According to DD-PBE0, In2AlGaS6 (P1) has a calculated E_g^dir of 2.963 eV.
According to mTASK, alpha-mercury sulfide (+1.6% (11-20) biaxial strain, out-of-plane dimension fixed) has a calculated E_g^dir of 2.684 eV. Measurements on unstrained HgS (P3221) find a band gap of 2.0 eV.
At the HSE06 level, Sb2Te2Se (P21/m) shows a calculated E_g^dir of 0.765 eV and a hole effective mass m_h* harmonically averaged over directions of 0.254 m_0. In the lab, Sb2Te2Se (R-3m) shows a band gap of 0.34 eV (296 K, optical transmission).
According to LDA, β-tellurium trioxide (+1.6% (10-10) biaxial strain, out-of-plane dimension fixed) has a calculated E_g^dir of 1.265 eV.
According to DD-r2SCANH, HfSeH2 (R-3m) (under biaxial strain of -3% in the (0001) plane) has a calculated E_g^dir of 1.682 eV.
According to HSE06+D3(BJ), HfZrTiS6 (Cm) (+2.4% [010] uniaxial strain, lateral dimensions fixed) has a calculated E_g^dir of 1.405 eV.
According to TASK, GaAlN2 (R-3m) (+3% [0001]/[1-100] shear strain) has a calculated E_g^dir of 4.223 eV.
At the HSE06 level, Sn2Ge3SeTe4 (R3m) (-2.4% (11-20) biaxial strain, out-of-plane dimension fixed) shows a calculated E_g^dir of 0.523 eV.
According to PBEsol, AlB4N5 (R3m) (at 20 GPa) has a calculated E_g^dir of 3.600 eV.
At the HSE06 level, Rb2InScS4 (P2/m) (on the lattice of Rb2YScS4) shows a calculated E_g^dir of 2.550 eV.
At the LDA level, CsRbLiInH6 (P3m1) shows a calculated E_g^dir of 1.302 eV.
At the HSE06 level, Cd2HgZn3S6 (P3m1) shows a calculated E_g^dir of 1.885 eV.
At the AM05 level, AlBNP (Pmc21) (under biaxial strain of +3% in the (001) plane) shows a calculated E_g^dir of 0.631 eV.
At the PBE0-1/3+SOC level, GaPbO3 (P-31m) (on the lattice of AlPbO3) shows a calculated E_g^dir of 3.541 eV.
According to HSE06, Ga3Al5As4Sb4 (R3m) has a calculated E_g^dir of 0.565 eV.
At the HSE06 level, Ga2Si2O7 (Fd-3m) shows a calculated E_g^dir of 4.058 eV.
According to CAM-B3LYP, GaAlSb2 (R3m) (under biaxial strain of -1.2% in the (0001) plane) has a calculated E_g^dir of 3.514 eV.
At the HISS level, Hg8SeTe7 (P-42m) shows a calculated E_g^dir of 0.225 eV.
At the r2SCAN level, Ag2GeSSe2 (Cmc21) shows a calculated E_g^dir of 0.727 eV.
At the HSE06 level, Cd3ZnSeTe3 (R3m) (under biaxial strain of -2.25% in the (10-10) plane) shows a calculated E_g^dir of 1.253 eV, an energy relative to the unstrained structure of 7.388 meV per atom and an average of the two in-plane principal stresses (tension taken as positive) of -1.650 GPa.
At the PBEsol level, pyrite-type SiN2 (+1.5% [110] uniaxial strain, lateral dimensions fixed) shows a calculated E_g^dir of 5.477 eV.
At the HSE06 level, Cu2GaAlSe4 (I-4) shows a calculated E_g^dir of 1.790 eV.
According to HSE06, Au3NbSe2Te2 (Cmm2) (lattice parameters set to Ag3NbSe2Te2 values) has a calculated E_g^dir of 1.934 eV.
According to HSE06, Na2BaSrBi2 (P-4m2) has a calculated E_g^dir of 1.368 eV and a hole effective mass m_h* harmonically averaged over directions of 0.982 m_0.
At the HSE06 level, Ba2BiNbO6 (C2/m) shows a calculated E_g^dir of 3.144 eV. When Ba2BiNbO6 (double perovskite, R-3) is measured, the smallest direct gap is 3.24 eV (film, UV-vis transmission and reflection).
According to PBEsol, barium metaniobate (BaNb2O6) (P4/mmm) has a calculated E_g^dir of 1.946 eV. In the lab, BaNb2O6 (C2221) shows a band gap of 3.77 eV (powder, diffuse reflectance).
According to SCAN+rVV10, AlBN2 (P3m1) has a calculated E_g^dir of 5.652 eV.
According to optB86b-vdW, zinc germanium phosphide (ZnGeP2) (P-4m2) (remark: doubtful: the gap is so narrow that the bands may be crossed or inverted) has a calculated E_g^dir of 0.259 eV. Experiment gives ZnGeP2 (I-42d) a smallest direct gap of 2.34 eV (300 K, reflectance spectra).
According to sX-LDA, LaLuSi2O7 (C2) (lattice parameters set to YLuSi2O7 values) has a calculated E_g^dir of 6.469 eV.
According to DD-PBE0+SOC, BaBO3 (P1) has a calculated E_g^dir of 7.612 eV.
According to WC, rock-salt MgS (Fm-3m) has a calculated E_g^dir of 3.691 eV.
According to HSE06, magnesium aluminate spinel (Fd-3m) has a calculated E_g^dir of 7.223 eV.